First-principles data

| Crystal | Symmetry | Method | Elastic Debye temperature θD [K] | measured |
|---|---|---|---|---|
| MgSiO3 post-perovskite | - | PBEsol | 899.3 | MgSiO3 (Pbca): Debye temperature = 732 K (single crystal, from elastic constants, mean sound speed from measured single-crystal elastic constants) |
| cubic Ru3V | Pm-3m | PBEsol | 529.9 | - |
| monoclinic BeCaSe2 | Cm | PBEsol | 247.4 | - |
| rhombohedral Zn2CdMgTe4 | R3m | PBEsol | 189.3 | - |
| SrCa2S3 | P-3m1 | PBEsol | 407.9 | - |
| triclinic Ca2C4N4Se3S | P1 | MACE-MPA-0+D3(BJ) (machine-learned potential) | 265.2 | - |
| RhCuTe4 | P2/m | HSE06 | 216.2 | - |
| orthorhombic Al3AgTi2 | Cmmm | PBEsol | 488.0 | - |
| trigonal Hf2KN3 | P-3m1 | PBEsol | 435.0 | - |
| ScCoZn | Imma | r²SCAN | 419.6 | - |
| monoclinic SnIn4O8 | C2/m | PBEsol | 307.9 | - |
| GaIn3Sb3As | Pmm2 | optB88-vdW | 199.5 | - |